According to HSE06@PBE, Pb2ZrSnO6 (space group Pmm2) has a calculated minimum vertical band gap of 3.480 eV. According to DFT (LDA), Rb6BiAs (space group P4/mmm) has a c33 of 24.81 GPa, a c44 of 17.48 GPa, a Voigt-Reuss-Hill Poisson ratio ν_VRH of 0.284, a longitudinal sound velocity v_l (polycrystalline) of 2.715 km s⁻¹, a transverse elastic wave velocity in the polycrystal of 1.491 km s⁻¹ and a θ_D^el of 148.3 K. According to SevenNet-l3i5 (machine-learned potential), CuLiF2 (space group P4/mmm, #123) (remark: doubtful: it relaxed to a cell whose proportions differ from the given one's by over 8%) has a lowest ω_opt(Γ) (< 0 if imaginary) of -128.2 cm⁻¹. According to DFT-PBE, SiO2 (space group C2221) (-1% biaxial strain in the (001) plane) has a calculated minimum vertical band gap of 5.630 eV. In the lab, unstrained SiO2 (P42/mnm) shows an optical gap of 8.75 eV (single crystal, 290 K, optical absorption threshold). At the PET-OMat-S (machine-learned potential) level, ordered In0.5Ga0.5 (space group R-3m, #166) shows a V/N of 23.6 Å^3/atom. At the DFT-PBE level, RuCoNi2Si8 (space group R-3m) shows a cell parameter a of 3.848 Å, a lattice parameter c of 38.31 Å, a crystallographic density D_x of 5.092 g/cm3, an average nearest-neighbor distance ⟨d_NN⟩ of 2.346 Å, a shortest Si nearest-neighbour distance of 2.298 Å and a distance from silicon to the furthest atom in its first coordination sphere of 2.926 Å. According to DFT-PBE, an atomically thin sheet of PtZrS4 has a cell parameter a of 3.632 Å, a length of lattice vector b of 5.955 Å, an average nearest-neighbor distance ⟨d_NN⟩ of 2.458 Å, a vertical height h between the lowest and highest atoms of 2.981 Å, a shortest Zr nearest-neighbour distance of 2.568 Å and a distance from zirconium to the furthest atom in its first coordination sphere of 2.578 Å. According to PET-OMAD-S (machine-learned potential), Ga3As2Sb (space group Cm, #8) has a V/N of 24.6 Å^3/atom. At the DFT (LDA) level, PtSTe (space group P21/m) shows a N(E) within ~0.4 eV of E_F of 0.307 states/eV per atom. According to DFT-r2SCAN, Li4AgCuAs2 (space group R3m) has a calculated E_g of 0.31 eV. According to DFT-PBE, Mn2BiPO6 (space group R3m, #160) has a V/N of 13.3 Å^3/atom. At the optB88-vdW level, MoHfS4 (space group Cm, #8) shows a N(E) within ~0.2 eV of E_F of 0.559 states/eV per atom. At the DFT-PBE level, tetragonal perovskite TiPbO3 shows a c33 of 45.25 GPa, a c44 of 34.12 GPa, a Voigt-Reuss-Hill Poisson ratio ν_VRH of 0.251, a longitudinal sound velocity v_l (polycrystalline) of 4.010 km s⁻¹, a transverse elastic wave velocity in the polycrystal of 2.313 km s⁻¹ and a θ_D^el of 316.8 K. Experiment gives it a C33 of 60 GPa (single crystal, Brillouin scattering), a C44 of 69 GPa (tetragonal), a Poisson's ratio of 0.2 (perovskite, ceramic, approximate) and a Debye temperature of 337 K (polycrystal, calorimetric, specific heat). At the HSE06@PBE level, ordered Ga1.5Al0.5O3 (space group Cm, #8) (at 8 GPa) shows a calculated E_g of 4.60 eV. Experimentally, Ga1.5Al0.5O3 (alloy, monoclinic beta, C2/m) has a band gap of 5.15 eV (film, XPS energy loss onset). At the PBE+D3(BJ) level, rutile SnO2 (at 8 GPa) (remark: doubtful) shows a G_H of 64.66 GPa and a modulus of elasticity (Hill average) of 176.8 GPa. Experimentally, SnO2 (P42/mnm) at ambient pressure has a Young's modulus of 233 GPa. Experimentally, SnO2 (rutile, P42/mnm) at ambient pressure has a shear modulus of 101.8 GPa. According to Stillinger-Weber (force field), Hg4SSe2Te (space group P3m1) has a lowest ω_opt(Γ) (< 0 if imaginary) of 30.20 cm⁻¹. According to DFT-r2SCAN, Ni7Hf4Ge6 (space group Im-3m, #229) (+1.5% (001) biaxial strain) has a crystallographic density D_x of 10.61 g/cm3, an average nearest-neighbor distance ⟨d_NN⟩ of 2.518 Å, a shortest Ni nearest-neighbour distance of 2.424 Å, a distance from nickel to the furthest atom in its first coordination sphere of 2.511 Å and a (001) out-of-plane strain of -1.551 %. At the PBE+D3(BJ) level, SnCu2O3 (space group Cc, #9) (remark: doubtful: it includes the strain energy of another functional's geometry) shows a formation enthalpy of -0.71 eV per atom. At the PBE+U level, VLi2F5 (space group C2/c, #15) shows a net magnetization of 0.25 μ_B/atom. At the SevenNet-l3i5 (machine-learned potential) level, Nb2SrBaO6 (space group P4/mmm, #123) shows a bulk modulus K of 168 GPa. According to DFT-PBE, tetragonal SrHfO3 (space group I4/mcm) (-1.6% biaxial strain in the (001) plane) has a ⟨σ_∥⟩ (tension positive) of -5.030 GPa. According to DFT-HSE06, an atomically thin sheet of SnZrSSe3 (remark: doubtful: the step to a band edge, which was taken from another method's bands, may not hold here) has an E_vac − E_VBM of 6.35 eV. At the DFT-PBE level, CoFeO2 (space group P4/mmm, #123) (+1.5% (001) biaxial strain) (remark: not the ground state) shows a N(E) within ~0.2 eV of E_F of 0.857 states/eV per atom, a mean Fermi velocity ⟨v_F⟩ of 1.393 10⁵ m/s, a spin polarization around the Fermi energy of -86.84 % and a maximum atom-resolved spin moment of 3.505 Bohr magnetons. According to DFT-PBEsol, Ti4AlN3 (space group P63/mmc) (+3% uniaxial strain along [0001]) has an average Poisson strain of -0.530 %. According to DFT-PBE, MnZn2Te3 (space group Cm) (-0.8% uniaxial strain along [100]) has a cell parameter a of 7.613 Å, a length of lattice vector b of 13.22 Å, a lattice parameter c of 4.332 Å, a crystallographic density D_x of 5.263 g/cm3, an average nearest-neighbor distance ⟨d_NN⟩ of 2.679 Å and a shortest Te nearest-neighbour distance of 2.672 Å. At the r2SCAN+D3(BJ) level, Ga3AsSb2 (space group P3m1, #156) shows a N(E) within ~0.2 eV of E_F of 0.015 states/eV per atom. According to PET-OMat-S (machine-learned potential), PdNiAuZn (space group F-43m) has a lowest ω_opt(Γ) (< 0 if imaginary) of 113.9 cm⁻¹. At the DFT-PBE level, CrNaSe2 (space group R-3m, #166) shows a V/N of 21.1 Å^3/atom. As measured, it has a volume of 20.50 Å³/atom (300 K, diffraction). According to DFT-r2SCAN, Zr2Sr3O7 (space group I4/mmm, #139) has a crystallographic density D_x of 5.141 g/cm3, an average nearest-neighbor distance ⟨d_NN⟩ of 2.202 Å, a cell parameter a of 4.141 Å, a lattice parameter c of 20.99 Å and a ⟨d_NN⟩ (Zr site, 6-fold coordination) of 2.077 Å. At the HSE06@PBE level, WMoO6 (space group P21) (+3% uniaxial strain along [100]) shows a calculated minimum vertical band gap of 2.808 eV. At the LAK level, AgSn2 (space group P6/mmm) shows a N(E) within ~0.2 eV of E_F of 0.382 states/eV per atom and a mean Fermi velocity ⟨v_F⟩ of 9.773 10⁵ m/s. According to DFT-PBE, B2NP (space group R3m, #160) has a V/N of 8.9 Å^3/atom.